First-principles data

formula & space group & theory & mean atomic volume [Å^3/atom] & experiment \\
\hline
cubic K & No. 225 & PBEsol & 70.5 & K (Im-3m): volume 72.23 Å³/atom (78 K, diffraction) \\